DFT results

crystal & space group & case & functional & remark & result & experiment \\
\hline
LiMnCrF$_{6}$ & #102 & - & r2SCAN & - & largest spin moment on one atom 4.610 μB & - \\
La$_{4}$N$_{2}$O$_{3}$ & #187 & - & PBE & doubtful: the gap is so narrow that the bands may be crossed or inverted & calculated smallest direct gap 0.103 eV & - \\
2H-SiC & P63mc & +0.5% uniaxial strain along [0001] & PBE & - & static dielectric constant 10.6 & unstrained SiC (6H, P63mc): static permittivity = 10.2 (low frequency) \\
Cu$_{3}$PdN & #221 & - & PBE & - & density of states within about 0.2 eV of the Fermi level 0.094 states/eV per atom & - \\
BaIrAgIn$_{2}$ & #107 & +1% strain applied along the [110] axis & r2SCAN & - & density of states within about 0.2 eV of the Fermi level 0.576 states/eV per atom; energy relative to the unstrained cell 0.206 meV/atom; uniaxial stress, positive in tension 0.360 GPa & - \\
ZrVSi$_{2}$ & #71 & - & r2SCAN & doubtful: it includes the strain energy of another functional's geometry & formation energy -0.34 eV/atom & - \\
InGaO$_{3}$ & #140 & - & SevenNet-0 (machine-learned potential) & - & formation energy -1.49 eV/atom & - \\
Mg$_{3}$Cd$_{5}$O$_{8}$ & #6 & - & LDA & doubtful: the gap is so narrow that the bands may be inverted & hole mass (harmonic mean over directions) 0.432 m_e & - \\
BaNb2Bi2O11 & R-3m & - & PBEsol & doubtful & hole mass (harmonic mean over directions) 4.648 m_e & - \\
ZrTi$_{6}$N$_{7}$ & #166 & +1.5% strain applied along the [1-100] axis & PBE & - & density of states within about 0.4 eV of the Fermi level 0.423 states/eV per atom; energy relative to the unstrained cell 2.654 meV/atom; uniaxial stress, positive in tension 5.867 GPa & - \\
YScTa$_{2}$O$_{8}$ & #3 & - & PBEsol & - & shortest distance from Ta to its first shell of neighbours 1.890 Å; longest distance from Ta to its first shell of neighbours 2.179 Å & - \\
W$_{2}$MoSi$_{6}$ & #21 & biaxially strained by +0.5% in the (100) plane & PET-OMAD-S (machine-learned potential) & - & volume 13.4 Å³/atom & - \\
Sr & Fm-3m & - & PBEsol & - & volume 51.8 Å³/atom & volume = 56.32 Å³/atom (diffraction) \\
vanadium mononitride & #194 & - & PBE & - & volume 8.7 Å³/atom & VN (Fm-3m): volume = 8.79 Å³/atom (diffraction) \\
Co$_{8}$Si$_{3}$Ge & #6 & NM calculation & PBEsol & - & density of states within about 0.4 eV of the Fermi level 1.036 states/eV per atom; energy relative to the ferromagnetic start 4.13 meV per Co atom & - \\
LaNbS$_{4}$ & #119 & at 3 gigapascals & PBEsol & - & calculated band gap 0.00 eV & - \\
AuGaSn & #107 & - & PBEsol & - & density 10.62 g/cm³; mean distance to the nearest neighbour 2.853 Å; lattice constant a 3.199 Å; lattice constant c 11.78 Å; mean distance from the Au site to its 12 nearest neighbours 3.003 Å & - \\
KF & Fm-3m & +2% uniaxial strain along [001] & r²SCAN+D3(BJ)-ATM & - & energy relative to the unstrained cell 1.650 meV/atom; uniaxial stress, positive in tension 1.368 GPa & - \\
CdMnSeTe & R3m & +1% uniaxial strain along [0001] & PBEsol & not the ground state; doubtful & mean electron effective mass 0.72 m_e & - \\
Sn$_{2}$Si$_{6}$C$_{7}$Ge & #156 & biaxially strained by -3% in the (0001) plane & revPBE & - & density of states within about 0.4 eV of the Fermi level 0.147 states/eV per atom & - \\
W2MoO9 & Cmmm & - & PBE & - & formation energy -2.06 eV/atom & - \\
GaAl$_{3}$ & #12 & - & PET-OMAD-S (machine-learned potential) & - & volume 16.4 Å³/atom & - \\
Ti$_{2}$NbAl$_{5}$ & #25 & biaxially strained by -2% in the (100) plane & WC & - & calculated band gap 0.00 eV & - \\
Ca$_{3}$Zr$_{2}$HfO$_{9}$ & #164 & - & MACE-MPA-0 (machine-learned potential) & without LO-TO splitting & highest zone-center phonon frequency 857 cm-1 & - \\
In$_{2}$NAs & #115 & - & LDA & - & formation energy -0.07 eV/atom & - \\
ZnTe$_{5}$ & #53 & - & PET-OMAD-S (machine-learned potential) & - & lowest optical phonon at the zone centre (negative if imaginary) -34.69 cm⁻¹ & - \\
ZnSnS$_{3}$ & #156 & initial symmetry: Cm (No. 8) & PBE+D3(BJ) & - & volume 22.2 Å³/atom & - \\
ScB$_{2}$N$_{3}$ & #156 & - & WC & doubtful: the average over energy may be far from the value at the Fermi level itself, and can even change the other way & density of states within about 0.4 eV of the Fermi level 0.420 states/eV per atom & - \\
rock-salt titanium mononitride & - & under +4.5% shear between [001] and [110] & MEAM (force field) & without LO-TO splitting & highest zone-center phonon frequency 547 cm-1 & - \\
Pb$_{2}$ZrRuO$_{6}$ & #99 & - & RPBE & - & density of states within about 0.2 eV of the Fermi level 0.282 states/eV per atom; spin polarisation near the Fermi level -68.61 %; largest spin moment on one atom 1.315 μB & - \\
In$_{2}$GaSb$_{3}$N$_{6}$ & #8 & - & PBE & - & formation energy 0.40 eV/atom & - \\
B$_{2}$NSb & #156 & - & LDA & - & formation energy 0.61 eV/atom & - \\